Simulation summary

## CsIO4 (cesium periodate) (I41/a)
r²SCAN results
volume per atom: 21.7 Å3/atom
experiment: CsIO4 (Pnma): volume 21.20 Å³/atom (diffraction)

## Cs2HgSnSe4 (I-42m)
r²SCAN+rVV10 results
magnetic moment per atom: 0.00 μB per atom

## Li3Mg2Fe2N4 (C2)
r²SCAN+rVV10 results
theoretical density: 3.55 g cm⁻³
energy relative to the most stable decomposition products: 131 meV/atom
cohesive energy: 3.91 eV/atom

## BaThBr6 (Pmma)
r²SCAN+rVV10 results
theoretical density: 5.68 g cm⁻³
energy relative to the most stable decomposition products: 45 meV/atom
cohesive energy: 4.34 eV/atom

## Ni3Zn (Pm-3m)
r²SCAN results
volume per atom: 11.0 Å3/atom

## Na5Co2S4Br (I4mm), bands: r2scan
r²SCAN results
bandwidth W of the frontier d states: 2.36 eV
largest transfer integral within the frontier d-band manifold: 0.623 eV
energy spread of the frontier d-orbital levels: 0.97 eV

## CaZr2N2 (P-3m1)
r²SCAN results
theoretical density: 5.25 g cm⁻³
cohesive energy: 5.93 eV/atom
DOS at EF: 0.422 per eV per atom

## Hg (mercury) (Pm-3n)
GGA-PBE results
theoretical density: 10.53 g cm⁻³
energy relative to the most stable decomposition products: 5 meV/atom
cohesive energy: 0.18 eV/atom
experiment: Hg (hexagonal): density 14.139 g/cm³ (234 K, solid at melting point); Hg (solid, R-3m): cohesive energy 68 kJ/mol, or 0.705 eV per atom

## Y3Al3Cr2O12 (Ia-3d)
r²SCAN+U results
remark: the magnetic order is undecided
magnetic moment per atom: 0.30 μB per atom

## KHP2O6 (C2)
r²SCAN results
theoretical density: 2.38 g cm⁻³
energy relative to the most stable decomposition products: -25 meV/atom
cohesive energy: 4.87 eV/atom

## CaAl3 (Pm-3m), no spin
r²SCAN results
bulk modulus K: 61 GPa

## β-copper pyrophosphate (C2/m)
GGA-PBEsol results
volume per atom: 11.1 Å3/atom
experiment: volume 10.91 Å³/atom (diffraction)

## LuO(OH) (lutetium oxyhydroxide) (Pmn21)
r²SCAN+rVV10 results
ΔEf: -2.86 eV/atom

## Fe3Rh (Fm-3m), transition: Curie
PBE linear response results
linear-response Curie–Weiss temperature ΘCW: 1375 K
width of the magnon spectrum calculated by linear response: 657 meV

## GeH3Br (Cmc21)
HSE06 results
theoretical smallest valence-to-conduction band separation at the same k-point: 5.42 eV

## Hf3Ga2 (Cmmm)
r²SCAN results
volume per atom: 19.3 Å3/atom

## silica sodalite (SiO2)
r²SCAN results
magnetic moment per atom: 0.00 μB per atom

## Ca3Mn4O8 (C2)
r²SCAN results
volume per atom: 12.3 Å3/atom

## LiPbO(OH) (Pc)
r²SCAN+rVV10 results
theoretical density: 5.92 g cm⁻³
cohesive energy: 3.93 eV/atom

## MgNi (Pm-3m)
r²SCAN results
theoretical density: 5.02 g cm⁻³
energy relative to the most stable decomposition products: 56 meV/atom
cohesive energy: 3.27 eV/atom
DOS at EF: 0.31 per eV per atom

## KMgBe3N3 (P-31m)
r²SCAN+rVV10 results
volume per atom: 10.9 Å3/atom

## InBF4 (indium(I) tetrafluoroborate) (Pnma)
HSE06 results
theoretical smallest valence-to-conduction band separation at the same k-point: 5.38 eV

## Y2TiB4N (P63/mmc)
r²SCAN results
bulk modulus K: 193 GPa

## LuAlB2O6 (C2/c)
GGA-PBE results
theoretical density: 6.11 g cm⁻³
energy relative to the most stable decomposition products: 43 meV/atom
cohesive energy: 6.72 eV/atom